CaSnO2S [P4mm]
functional: DFT (r2SCAN)
lattice constant a: 3.849 Å
lattice constant c: 5.794 Å
density: 4.311 g/cm³
mean distance to the nearest neighbour: 2.187 Å

SO₂ [P2₁]
functional: HSE06+D3
remark: doubtful: two programs disagree under rVV10
lattice constant a: 4.123 Å

GaAl₂BP₄ [P3m1], (0001) in-plane biaxial strain of +1%
functional: DFT (PBEsol)
lattice constant a: 3.716 Å
lattice constant c: 12.29 Å
density: 2.919 g/cm³
mean distance to the nearest neighbour: 2.222 Å
shortest distance from P to its first shell of neighbours: 1.981 Å
longest distance from P to its first shell of neighbours: 2.381 Å

CuSnBi [P63mc], at 4 GPa
functional: DFT (r2SCAN)
lattice constant a: 4.238 Å
density: 9.352 g/cm³
mean distance to the nearest neighbour: 2.671 Å
shortest distance from Cu to its first shell of neighbours: 2.618 Å
change in volume: -6.580 %

stannite Cu₂CdGeTe₄
functional: DFT (r2SCAN)
lattice constant a: 6.183 Å
lattice constant c: 12.00 Å
density: 5.956 g/cm³
mean distance to the nearest neighbour: 2.614 Å
lab value: a = 6.114 Å (tetragonal, XRD), density = 6.05 g/cm³ (tetragonal)

In₅P₄Sb [I4̄m2], (001) in-plane biaxial strain of -3%
functional: DFT (r2SCAN)
lattice constant a: 4.143 Å
lattice constant c: 31.09 Å
density: 5.102 g/cm³
mean distance to the nearest neighbour: 2.572 Å
shortest distance from Sb to its first shell of neighbours: 2.750 Å
longest distance from Sb to its first shell of neighbours: 2.750 Å

Li₂HgSiS₂Se₂ [C2]
functional: DFT (r2SCAN)
lattice constant a: 12.48 Å
lattice constant b: 5.636 Å
lattice constant c: 5.620 Å
density: 4.340 g/cm³
mean distance to the nearest neighbour: 2.300 Å
β of the conventional cell: 115.9 °

BeCd4SSe4 [R3m]
functional: DFT (r2SCAN)
lattice constant a: 4.154 Å
lattice constant c: 51.74 Å
density: 5.196 g/cm³
mean distance to the nearest neighbour: 2.493 Å

LaCuZn₂Ge [Fmm2]
functional: DFT (PBEsol)
lattice constant a: 5.904 Å
lattice constant b: 5.917 Å
lattice constant c: 10.43 Å
density: 7.397 g/cm³
mean distance to the nearest neighbour: 2.565 Å
mean distance from Cu to its 5 nearest neighbours: 2.442 Å

CsH₂I [Pmmn], (001) in-plane biaxial strain of +0.8%
functional: DFT (r2SCAN)
lattice constant a: 5.544 Å
lattice constant b: 5.738 Å
lattice constant c: 8.047 Å
density: 3.397 g/cm³
mean distance to the nearest neighbour: 1.978 Å
shortest distance from Cs to its first shell of neighbours: 3.296 Å

AgCuSc₂Se₄ [I4̄], at 4 gigapascals
functional: DFT (r2SCAN)
lattice constant a: 5.692 Å
lattice constant c: 11.99 Å
density: 4.936 g/cm³
mean distance to the nearest neighbour: 2.446 Å
mean distance from the Sc site to its 4 nearest neighbours: 2.535 Å

Pb₂Sn₂SSe₃ [Pmm2], uniaxial strain ε = -1.5% along [010]
functional: DFT (r2SCAN)
lattice constant a: 4.259 Å
lattice constant b: 5.992 Å
lattice constant c: 8.665 Å
density: 6.914 g/cm³
mean distance to the nearest neighbour: 2.914 Å
shortest distance from Se to its first shell of neighbours: 2.922 Å

In₃AlP₄ [P3m1]
functional: DFT (r2SCAN)
lattice constant a: 4.089 Å
lattice constant c: 13.47 Å
density: 4.216 g/cm³
mean distance to the nearest neighbour: 2.482 Å

MgZnO₂ [P4/nmm]
functional: DFT (r2SCAN)
lattice constant a: 2.999 Å
lattice constant c: 8.474 Å
density: 5.303 g/cm³
mean distance to the nearest neighbour: 2.101 Å
shortest distance from O to its first shell of neighbours: 2.094 Å
longest distance from O to its first shell of neighbours: 2.144 Å

RuC₄O₄ [Ibam]
functional: r²SCAN+rVV10
lattice constant a: 6.769 Å
lattice constant b: 13.97 Å
lattice constant c: 5.726 Å
density: 2.613 g/cm³
mean distance to the nearest neighbour: 1.230 Å
lab value: a = 7.06 Å (295 K, powder X-ray diffraction, on the paper's own axes)

NbB [P2₁/m]
functional: DFT (r2SCAN)
lattice constant a: 3.298 Å
lattice constant b: 3.167 Å
lattice constant c: 4.673 Å
density: 7.543 g/cm³
mean distance to the nearest neighbour: 2.146 Å
mean distance from Nb to its 7 nearest neighbours: 2.440 Å
lab value: NbB (orthorhombic, Cmcm): density = 7.6 g/cm³ (calculated from the unit cell)